- InSe (I4/mcm, no. 140): PET-OMAD-S (machine-learned potential) formation energy -0.42 eV per atom [experiment: InSe (R3m): formation enthalpy -118 kJ/mol (at 298 K)]